DFT results

Crystal & Symmetry & System & Method & Remark & Result & measured \\
\hline
AlN & - & (0001) biaxial strain, ε = -1% & LDA & - & hole mass (harmonic mean over directions) 0.770 m_e & - \\
bcc V & - & (110) biaxial strain, ε = +1.5% & MEAM (force field) & - & volume 14 Å³/atom & unstrained V (Im-3m): volume 13.89 Å³/atom (diffraction) \\
Zn$_2$CdS$_3$ & P3m1 & - & PBEsol & - & energy of formation -0.7 eV/atom & - \\
Pt & - & - & r²SCAN & - & electron-phonon coupling constant λ 0.699; electrons' mean free path at 300 K 5.050 nm & electron–phonon coupling constant 0.6 (empirical, from tunnelling, Tc and specific heat) \\
CuI & Cmcm & - & PBE & - & volume 27 Å³/atom & CuI (F-43m): volume 27.74 Å³/atom (diffraction) \\
AuAgMg$_2$Sb$_2$ & P-4m2 & - & PET-OMAD-S (machine-learned potential) & - & transverse speed of sound in a polycrystal 1.578 km/s; elastic Debye temperature 187.6 K & - \\
rhombohedral Al$_4$C$_3$ & - & [0001] axis strained uniaxially by +1.6% & LDA & - & volume 11 Å³/atom & unstrained Al4C3 (R-3m): volume 11.42 Å³/atom (diffraction) \\
CrB-type NiB & - & (100) biaxial strain, ε = -1.6% & WC & - & calculated band gap 0.0 eV & unstrained NiB (Cmcm): band gap 0 eV (metallic, no gap) \\
ordered PbTe$_{0.5}$S$_{0.5}$ & P4/mmm & - & PBEsol & doubtful: the cell and its end members may not have kept one structure & energy of mixing from PbTe and PbS in the Fm-3m structure 85.83 meV/atom & - \\
B$_2$PN & P-4m2 & - & PBE & - & energy of mixing from BP and BN in the F-43m structure 528.7 meV/atom & - \\
cubic double perovskite WMgBa$_2$O$_6$ & - & - & PET-OMat-S (machine-learned potential) & - & mean lattice thermal conductivity at 300 K 6.221 W/(m K); mean lattice thermal conductivity at 300 K with a single isotope of each element 6.271 W/(m K) & - \\
VZrC & R3m & - & LDA & - & density of states within about 0.2 eV of the Fermi level 0.808 states/eV per atom; mean Fermi velocity 3.129 10⁵ m/s & - \\